Calculated properties

[r2SCAN] Ta2Mn3Si in P63/mmc, (10-10) surface, 8.3 Å film: magnetic moment = 1.02 μB/atom
[r2SCAN+SOC] rhombohedral CsNdS2(11-20) surface in R-3m, no. 166, 6.3 Å slab: magnetic moment = 0.75 μB/atom
[PBEsol] triclinic MnFeCo3Ni2Pd in P-1, no. 2: magnetic moment = 1.46 μB/atom
[HSE06] LaCu2F6 in C2/m, (110) surface, 3.7 Å film: magnetic moment = 0.11 μB/atom
[BEEF-vdW] orthorhombic RuIrCo3 in Imm2, no. 44: magnetic moment = 0.49 μB/atom
[PBEsol] HfSc2MnRu2 in I4/mmm: magnetic moment = 0.37 μB/atom
[HSE06] RbMgCrBr6, (11-20) film, around 10 angstroms thick, outermost bromine swapped out for iodine: magnetic moment = 0.33 μB/atom
[PBEsol] Rh3Ni4, (001) film, parent-cubic {100} orientation, thickness of about 12 Å, with replacement of the outermost rhodium by cobalt (remark: doubtful): magnetic moment = 1.03 μB/atom
[HISS] La3Cr2N6 in I4/mmm, (101) surface, 3.7 Å film (remark: doubtful): magnetic moment = 0.27 μB/atom
[PBEsol] trigonal EuAl2Ge2 in P-3m1, no. 164: magnetic moment = 1.37 μB/atom [observed: saturation moment per atom 1.4 μB (trigonal CaAl2Si2-type, single crystal, 2 K, isothermal magnetization)]
[r2SCAN] L12 FePd3(3 1 1) surface, 3.5 Å slab: magnetic moment = 1.14 μB/atom
[PBEsol+SOC] tetragonal UIrSi3(1 0 0) surface in I4mm, no. 107, 4.1 Å slab: magnetic moment = 0.31 μB/atom
[r2SCAN] tetragonal FePtNi2 in I4/mmm, no. 139: magnetic moment = 1.25 μB/atom
[r2SCAN] monoclinic NiRhCo8Pt in Cm, no. 8: magnetic moment = 1.56 μB/atom
[PBEsol] monoclinic Fe3Pt4Ni2(1 0 0) surface in C2/m, no. 12, 11.8 Å slab: magnetic moment = 1.26 μB/atom
[rev-vdW-DF2] TiCr3Te8 in R-3m, sheet, 1 layer: magnetic moment = 0.63 μB/atom